DFT results

[PBEsol] MnCu3Zn4 (P4/mmm, no. 123): volume = 12.4 Å³ per atom
[r2SCAN] Ti3Ga3Al2 (Pmmm, no. 47): volume = 15.6 Å³ per atom
[r2SCAN] YbRuSe3 (Pnma, no. 62): volume = 20.7 Å³ per atom
[r2SCAN] Pt5LiAg2 (I4/mmm, no. 139): volume = 15.2 Å³ per atom
[PBEsol] WAu7 (I4/mmm): volume = 16.8 Å³ per atom
[PBEsol] Mn3Sn (Pm-3m, no. 221) (remark: not the ground state): volume = 13.4 Å³ per atom [experimental value: Mn3Sn (P63/mmc): volume = 15.77 Å³/atom (diffraction)]
[PBEsol] InGa5P2Sb4 (P3m1, no. 156), at p = 4 GPa: volume = 24.9 Å³ per atom
[CHGNet 0.3.0 (machine-learned potential)] ludlamite (H8Fe3P2O12): volume = 9.3 Å³ per atom [experimental value: volume = 8.92 Å³/atom (4 K, diffraction)]
[LDA] CO2 (Pbcn, no. 60), at p = 4 GPa: volume = 10.2 Å³ per atom [experimental value: CO2 (Pa-3) at ambient pressure: volume = 14.82 Å³/atom (150 K, diffraction)]
[PBEsol] Y4Ir3Au (P4/mmm, no. 123): volume = 20.1 Å³ per atom
[r2SCAN] ordered Ta0.5Nb0.5W3 (P4/mmm, no. 123): volume = 16.4 Å³ per atom
[HSE06] LiAl2TaO6 (R-3, no. 148): volume = 10.1 Å³ per atom
[r2SCAN] Ca3Ni8In (R3m, no. 160), at p = 20 GPa: volume = 12.8 Å³ per atom
[EAM (force field)] CoNi4 (R-3m), +1.2% uniaxial strain along [0001]: volume = 11.1 Å³ per atom
[rVV10] CClAs (I4mm, no. 107): volume = 31.6 Å³ per atom
[rMS-RPBEl] Cu6GeO8 (Fm-3m, no. 225), at p = 6 GPa: volume = 12.2 Å³ per atom